Calculations on rutile WO<sub>2</sub> (P4<sub>2</sub>/mnm) with DFT (PBE) yield a volume of 11.3 Å³/atom. In the lab, WO2 (P21/c) shows a volume of 11.09 Å³/atom (diffraction).